crystal  space group  method  remark  result  experiment
intermetallic TaOs  Pnma  DFT-PBE  -  volume per atom 16.5 Å³ per atom  -
CuFeI$_{4}$ (copper iron iodide)  I$\bar{4}$  r2SCAN+U  -  largest atomic magnetic moment 3.78 Bohr magnetons; μ_0M_s 0.00 T; energy change from FM to the most stable non-FM ordering -20 meV per magnetic atom  -
Bi$_{3}$CrO$_{6}$ (bismuth chromium oxide)  P2$_{1}$/m  r2SCAN+U  -  volume per atom 16.5 Å³ per atom  -
Rb$_{2}$CoI$_{4}$ (rubidium cobalt iodide)  P2$_{1}$/m  DFT-PBE  -  ΔH$_{f}$ -0.91 eV/atom  -
Ag2RuVO6  R-3  r2SCAN+U  -  largest atomic magnetic moment 1.35 Bohr magnetons; μ_0M_s 0.00 T; energy change from FM to the most stable non-FM ordering -101 meV per magnetic atom  -
LaBiO$_{2}$Cl$_{2}$  P4mm  r2SCANh  -  magnetic moment per atom 0.00 μB per atom  -
Mn$_{4}$Si$_{3}$C  P$\bar{4}$3m  DFT-r2SCAN  -  largest atomic magnetic moment 2.68 Bohr magnetons; μ_0M_s 0.95 T; absolute value of the spin polarization at E$_{F}$ 5 %; energy change from FM to the most stable non-FM ordering 65.3 meV per magnetic atom  -
MnCoP2  Pmn21  DFT-PBE  -  mass density 6.39 g/cm³; decomposition energy (negative if stable) -27 meV atom⁻¹; cohesive energy of the solid 4.61 eV/atom; DOS at the Fermi level 0.22 per eV per atom  -
CsLaIrO$_{6}$ (cesium lanthanum iridium oxide)  P312  DFT-r2SCAN  -  ΔH$_{f}$ -1.55 eV/atom  -
La2Rh2Bi  P63/mmc  DFT-r2SCAN  -  ΔH$_{f}$ -0.76 eV/atom  -
GdMg2Au3  P-3m1  DFT-r2SCAN  -  mass density 10.98 g/cm³; cohesive energy of the solid 3.64 eV/atom; DOS at the Fermi level 0.49 per eV per atom  -
LiCuSe (lithium copper selenide)  Pnma  DFT-HSE06  -  computed smallest direct gap 2.10 eV  -
CsMgAs (cesium magnesium arsenide)  P4/nmm  DFT-PBE  -  mass density 3.97 g/cm³; cohesive energy of the solid 2.39 eV/atom  -
Ga$_{4}$B$_{6}$O$_{15}$  R3  G0W0 with the Bethe-Salpeter equation (from r2SCAN)  estimated for the indirect exciton, with the direct one at 7.34 eV  computed E$_{g}$^opt (G0W0+BSE) 7.02 eV  -
HfTiSi (hafnium titanium silicide)  P$\bar{6}$2m  DFT-PBE  -  volume per atom 17.3 Å³ per atom  -
Hg$_{9}$O$_{6}$Br$_{2}$  P1  r2SCAN+D4  -  mass density 10.23 g/cm³  -
BaMnSi$_{2}$O$_{6}$  C2/c  r2SCAN+U  -  computed smallest direct gap 3.93 eV  -
TlBiOF2  P4/nmm  DFT-r2SCAN  -  mass density 8.94 g/cm³; decomposition energy (negative if stable) 6 meV atom⁻¹; cohesive energy of the solid 3.71 eV/atom  -
PdTlPb2  P4/mmm  DFT-r2SCAN  -  magnetic moment per atom 0.00 μB per atom  -
CuZn$_{2}$(AsO$_{4}$)$_{2}$  P$\bar{1}$  DFT-PBE  -  magnetic moment per atom 0.00 μB per atom  -
Li$_{3}$AlSiO$_{5}$  Cm  DFT-r2SCAN  -  mass density 3.41 g/cm³; decomposition energy (negative if stable) 106 meV atom⁻¹; cohesive energy of the solid 5.45 eV/atom  -
K2MgI4  Cmmm  DFT-HSE06  -  computed smallest direct gap 4.23 eV  -
LiMoO2  R-3m  r2SCAN+U+rVV10  -  volume per atom 10.0 Å³ per atom  -
delafossite LaCuO$_{2}$  R$\bar{3}$m  r2SCAN+rVV10  -  volume per atom 17.9 Å³ per atom  volume = 18.10 Å³/atom (diffraction)
PbB$_{2}$O$_{3}$F$_{2}$  Pba2  r2SCAN+rVV10  -  compression modulus 82 GPa  -
Sr$_{2}$CuO$_{2}$(CO$_{3}$)  P$\bar{4}$2$_{1}$m  DFT-r2SCAN  -  magnetic moment per atom 0.00 μB per atom  -
Co5Pt  P-62m  DFT-PBE  -  mass density 11.51 g/cm³; decomposition energy (negative if stable) 23 meV atom⁻¹; cohesive energy of the solid 5.15 eV/atom; DOS at the Fermi level 0.87 per eV per atom  -
Sr$_{4}$MnO$_{5}$ (strontium manganese oxide)  R3m  r2SCAN+U  -  volume per atom 16.2 Å³ per atom  -
K$_{2}$CaZrSe$_{4}$ (potassium calcium zirconium selenide)  P2/c  DFT-HSE06  -  computed smallest direct gap 2.37 eV  -
HgCr2O4  Fd-3m  r2SCAN+U+rVV10  -  computed band gap E$_{g}$ 1.13 eV  -
NaY$_{5}$S$_{8}$ (sodium yttrium sulfide)  I$\bar{4}$  DFT-r2SCAN  -  mass density 4.13 g/cm³; cohesive energy of the solid 5.52 eV/atom  -
Tl$_{2}$MgCl$_{4}$ (thallium magnesium chloride)  I$\bar{4}$2m  r2SCAN+rVV10  -  mass density 4.80 g/cm³; cohesive energy of the solid 3.27 eV/atom  -